Computed values

Within DFT-HSE06, Cr2Sr3O8 (No. 166) (under uniaxial strain of +1.5% in the [0001] direction) is found to have a magnetic moment of 0.15 μB/atom. In the lab, unstrained Cr2Sr3O8 (monoclinic, orbitally ordered, C2/c) shows a saturation moment per atom of 0.1515 μB (single crystal, in a saturating field, 1.5 K, pulsed high-field magnetisation).
SnAuCo2 (No. 123) (+2% equibiaxial strain in (100), other strain components zero) was studied in PBEsol+SOC, where its N(E) within ~0.2 eV of E_F equals 0.891 states/eV per atom, its maximum site-projected spin moment equals 0.683 μB and its largest absolute orbital contribution to an atom's magnetic moment equals 0.033 μB.
Within EAM (force field), Zr2Fe3Ni (R-3m) (remark: not the ground state; without LO-TO splitting) is found to have a maximum zone-center phonon frequency (no LO-TO splitting) of 394 1/cm.
Ru7Co3 (No. 12) was studied in PET-OMat-S (machine-learned potential), where its polycrystalline shear modulus in the Voigt-Reuss-Hill approximation equals 154.0 GPa, its VRH Young's modulus equals 387.3 GPa, its ν_H equals 0.258, its longitudinal sound velocity v_l (polycrystalline) equals 6.421 km s⁻¹, its transverse acoustic velocity v_T in polycrystalline form equals 3.668 km s⁻¹ and its Debye temperature (elastic) equals 518.4 K.
Within r2SCAN+D3(BJ)-ATM, Sn3NbSSe7 (No. 156) is found to have a formation energy from the elements of -0.55 eV per atom.
Within DFT-PBEsol, Co3GaGe2 (P6/mmm) is found to have a computed energy gap of 0.00 eV.
Within DFT (LDA), carbon diselenide (No. 136) (external pressure of 2 GPa) (remark: without LO-TO splitting) is found to have a maximum zone-center phonon frequency (no LO-TO splitting) of 1252 1/cm.
Within EAM (force field), Cu2Pt3Co2 (No. 160) is found to have a V/N of 13.0 Å^3/atom.
full-Heusler ZrCo2Ga (Fm-3m) (+2% biaxial strain in the (001) plane, other dimensions held) was studied in rMS-RPBEl, where its N(E) within ~0.2 eV of E_F equals 0.381 states/eV per atom, its mean Fermi velocity ⟨v_F⟩ equals 3.755 10⁵ m/s, its spin polarization ratio near the Fermi energy equals 80.87 %, its maximum site-projected spin moment equals 0.752 μB, its E(ε) − E(0) equals 12.29 meV per atom and its ⟨σ_∥⟩ (tension positive) equals 6.813 GPa.
K4WO5 (I4) (+2% biaxial strain in the (110) plane, other dimensions held) was studied in DFT-PBEsol, where its computed energy gap equals 3.19 eV.
Within DD-RSH-CAM, hafnia (No. 60) (under uniaxial strain of -1.5% in the [001] direction) is found to have a computed energy gap of 7.56 eV. When unstrained HfO2 (phase not stated) is measured, the band gap is 5.68 eV.
Within DFT-HSE06, LuY3Ca2O8 (No. 8) is found to have a computed energy gap of 4.71 eV.
Within DFT-PBEsol, TaBiBa2O6 (No. 12) is found to have a total energy with respect to the Pmm2 structure of -128.8 meV per atom.
Within DFT (LDA), Ga4TeSe3 (No. 8) (remark: doubtful: it includes the strain energy of another functional's geometry) is found to have a relative energy vs. Pm ordering of -1.834 meV per atom.
Within DFT-r2SCAN, Al7InAs7Sb (No. 8) is found to have a formation energy from the elements of -0.55 eV per atom.
Na2TlPS4 (I-42m) was studied in DFT-PBEsol (remark: doubtful), where its CBM effective mass equals 1.14 m_e.
Within rev-vdW-DF2, Ir3MoSc4 (No. 139) (remark: doubtful) is found to have a spin polarization ratio near the Fermi energy of -15.72 % and a maximum site-projected spin moment of 0.449 μB.
Within PET-OMat-S (machine-learned potential), Al4Au2PtPdLa2 (No. 38) is found to have a V/N of 20.6 Å^3/atom.
Within rVV10, C6N6O3 (No. 4) (external pressure of 2 GPa) (remark: doubtful) is found to have an orientationally averaged effective hole mass (harmonic average) of 3.938 m_e.
VKSe2 (No. 194) (with the lattice vectors of KNbSe2) was studied in MACE-MPA-0 (machine-learned potential), where its C44 equals 23.11 GPa, its ν_H equals 0.257, its longitudinal sound velocity v_l (polycrystalline) equals 4.216 km s⁻¹, its transverse acoustic velocity v_T in polycrystalline form equals 2.413 km s⁻¹ and its Debye temperature (elastic) equals 280.5 K.
Within DFT-PBEsol, B5AlP5As (No. 156) (+3% uniaxial deformation along [11-20], cell otherwise fixed) is found to have a N(E) within ~0.4 eV of E_F of 0.084 states/eV per atom, an E(ε) − E(0) of 8.732 meV per atom and a uniaxial stress (+ tensile, − compressive) of 7.461 GPa.
PbZnCu2S2Se2 (No. 1) was studied in PET-OMat-S (machine-learned potential) (remark: without LO-TO splitting), where its maximum zone-center phonon frequency (no LO-TO splitting) equals 290 1/cm.
PtNiGe2 (No. 11) was studied in HISS+SOC, where its N(E) within ~0.2 eV of E_F equals 0.187 states/eV per atom.
Within DFT-HSE06, AlInO3 (No. 161) (-1.5% equibiaxial strain in (0001), other strain components zero) is found to have a computed minimum direct band gap of 4.317 eV and an orientationally averaged effective hole mass (harmonic average) of 2.330 m_e.
Ni3CoCa2 (No. 12) (under uniaxial strain of +1.2% in the [010] direction) was studied in HSE12, where its magnetic moment equals 0.15 μB/atom.
Within DFT-PBEsol, ZrBaN2 (No. 129) (under uniaxial strain of -1.5% in the [001] direction) is found to have a V/N of 17.7 Å^3/atom.
FeIr4In3 (P4/mmm) (-1.2% biaxial strain in the (001) plane) was studied in DFT-PBEsol, where its magnetic moment equals 0.50 μB/atom.
Within DFT-PBEsol, In3GaSbAs3 (R3m) (at 4 GPa) is found to have a V/N of 26.6 Å^3/atom.
GaIn2RbI4 (No. 10) was studied in GAM, where its V/N equals 48.1 Å^3/atom.
Ag4WO5 (I4/m) was studied in PET-OMat-S (machine-learned potential), where its V/N equals 14.8 Å^3/atom.
B2 FeCo was studied in rVV10, where its N(E) within ~0.2 eV of E_F equals 0.819 states/eV per atom, its mean Fermi velocity ⟨v_F⟩ equals 3.673 10⁵ m/s, its spin polarization ratio near the Fermi energy equals -61.02 %, its maximum site-projected spin moment equals 2.784 μB, its MCA energy (positive for easy-axis anisotropy) equals 0.000 meV per atom and its magnetocrystalline anisotropy energy density (positive for an easy axis) equals 0.000 MJ/m³. Measurements on it find an ordered moment of 2.9 μB (for Fe, ordered alloy, neutron diffraction and magnetometer). Measurements on Fe0.5Co0.5 (alloy) find a magnetic anisotropy constant of -0.0068 MJ/m³ (293 K, K1).
Within AM05, stannite copper cadmium tin sulfide (under uniaxial strain of -0.5% in the [110] direction) (remark: doubtful: the gap is so narrow that the bands may be crossed or inverted) is found to have a computed energy gap of 0.10 eV. When unstrained Cu2CdSnS4 (I-42m) is measured, the optical gap is 1.37 eV.